DFT results

Task: estimate the PBEsol result for CuLa2P2Se in P-6m2.
Answer: length of lattice vector a 4.358 Å, c 10.75 Å, ρ 4.528 g/cm^3 and mean distance to the closest neighbouring atom 2.535 Å

Measurements on unstrained GaP (F-43m) find a smallest direct gap of 2.78 eV (E0 end point of the alloy series).
Q: What does GW (G0W0@PBE) give for zinc-blende GaP in F-43m (+2% biaxial strain in the (110) plane, other dimensions held)?
A: The calculated lowest direct bandgap is 2.317 eV.

Task: estimate the SevenNet-l3i5 (machine-learned potential) result for Pb3HfTi2O9 (lead hafnium titanium oxide) in P4mm.
Answer: lowest optical phonon frequency at Γ (imaginary shown as negative) 20.45 cm-1

Q: What does vdW-DF-C09 give for ZrNbRu2Si2 (zirconium niobium ruthenium silicide) in Pm (at 6 GPa)?
A: The mean density of states in a window of roughly ±0.4 eV centred on EF is 0.612 states/eV per atom.

Q: What does PBE give for BiNaSeTe in R3m?
A: The calculated band-gap energy is 1.1 eV.

Q: What does GFN1-xTB (tight binding) give for CSi2 in Cm?
A: The volume per atom is 14 Å³/atom.

Q: What does LDA give for CGeSi2 in R3m (+1% isotropic strain within the (0001) plane)?
A: The calculated band-gap energy is 0.0 eV.

Task: estimate the MACE-MPA-0 (machine-learned potential) result for Pt3Co5Si8 (platinum cobalt silicide) in Cm.
Answer: volume per atom 13 Å³/atom

Task: estimate the LDA result for FeGa3 in P42/mnm.
Answer: effective mass of electrons 0.93 m₀

Task: estimate the HSE06@PBE result for GeS4Y2 in I-4m2.
Answer: calculated lowest direct bandgap 1.955 eV

Task: estimate the r²SCAN result for IrPtSi2 (iridium platinum silicide) in Pmn2_1 (-1.5% strain applied along the [010] axis).
Answer: calculated band-gap energy 0.0 eV

Q: What does SCAN give for CGe3Si3Sn in Pm?
A: The mean density of states in a window of roughly ±0.2 eV centred on EF is 0.119 states/eV per atom.